First-principles data

crystal & symmetry & system & functional & result & measured \\
\hline
trigonal C₂Zr₃ & No. 164 & +0.75% biaxial strain in the (11-20) plane & r2SCAN & a 3.365 Å; lattice parameter c 8.161 Å; volumetric mass density 6.213 g cm⁻³; average nearest-neighbor distance 2.286 Å; shortest center-to-vertex distance in the C coordination polyhedron 2.259 Å; longest C–neighbour distance in the first coordination sphere 2.407 Å & - \\
Sb2Te3 & P-3m1 & - & HSE06+D3 & a 4.242 Å; lattice parameter c 10.62 Å; volumetric mass density 6.288 g cm⁻³; average nearest-neighbor distance 3.009 Å & Sb2Te3 (R-3m): density = 6.52 g/cm³ \\
monoclinic Cu₂SeSnTe₃Zn & No. 8 & +2% biaxial strain in the (001) plane & r2SCAN & a 8.659 Å; b 8.700 Å; lattice parameter c 7.285 Å; volumetric mass density 5.805 g cm⁻³; average nearest-neighbor distance 2.528 Å; shortest center-to-vertex distance in the Se coordination polyhedron 2.441 Å & - \\
orthorhombic CN₄Si₂ & No. 41 & - & HSE06 & a 5.485 Å; b 13.90 Å; lattice parameter c 4.858 Å; volumetric mass density 2.227 g cm⁻³; average nearest-neighbor distance 1.488 Å; shortest center-to-vertex distance in the N coordination polyhedron 1.198 Å & a = 5.44, b = 13.58, c = 4.81 Å (powder, diffraction, on the paper's own axes) \\
hexagonal InPdSr & No. 187 & - & r2SCAN & a 4.638 Å; lattice parameter c 4.421 Å; volumetric mass density 6.228 g cm⁻³; average nearest-neighbor distance 2.943 Å & - \\
tetragonal Ge₂SnTe₂Ti & No. 99 & -1.2% uniaxial strain along [001] & PBEsol & a 3.849 Å; lattice parameter c 8.813 Å; volumetric mass density 7.212 g cm⁻³; average nearest-neighbor distance 2.849 Å; shortest center-to-vertex distance in the Sn coordination polyhedron 2.999 Å; longest Sn–neighbour distance in the first coordination sphere 3.108 Å & - \\
LiMgPdSn-type AlCoMnNi & - & - & r2SCAN & a 5.731 Å; volumetric mass density 7.041 g cm⁻³; average nearest-neighbor distance 2.482 Å & - \\
rhombohedral Bi₄CdGa₄Te & No. 160 & - & r2SCAN & a 4.516 Å; lattice parameter c 55.53 Å; volumetric mass density 6.881 g cm⁻³; average nearest-neighbor distance 2.747 Å; shortest center-to-vertex distance in the Cd coordination polyhedron 2.844 Å; longest Cd–neighbour distance in the first coordination sphere 2.868 Å & - \\
CrNb2CN2 & Immm & -3% biaxial strain in the (010) plane & r2SCAN & a 2.994 Å; b 4.393 Å; lattice parameter c 9.047 Å; volumetric mass density 7.754 g cm⁻³; average nearest-neighbor distance 2.076 Å; shortest center-to-vertex distance in the Nb coordination polyhedron 2.101 Å & - \\
CdNiC2O6 & R-3 & +2% biaxial strain in the (0001) plane & HSE06 & a 4.855 Å; lattice parameter c 15.33 Å; volumetric mass density 4.633 g cm⁻³; average nearest-neighbor distance 1.470 Å; shortest center-to-vertex distance in the C coordination polyhedron 1.282 Å; longest C–neighbour distance in the first coordination sphere 1.282 Å & - \\
MoSi2-type PdTi₂ & No. 139 & - & r2SCAN & a 3.104 Å; lattice parameter c 9.921 Å; volumetric mass density 7.026 g cm⁻³; average nearest-neighbor distance 2.732 Å; shortest center-to-vertex distance in the Pd coordination polyhedron 2.732 Å; longest Pd–neighbour distance in the first coordination sphere 2.732 Å & a = 3.096, c = 10.104 Å (C11b) \\
TiRuCoGa & F-43m & at 2 GPa & r2SCAN & a 5.903 Å; volumetric mass density 8.962 g cm⁻³; average nearest-neighbor distance 2.556 Å; shortest center-to-vertex distance in the Ga coordination polyhedron 2.556 Å; longest Ga–neighbour distance in the first coordination sphere 2.556 Å; relative volume variation -0.885 % & - \\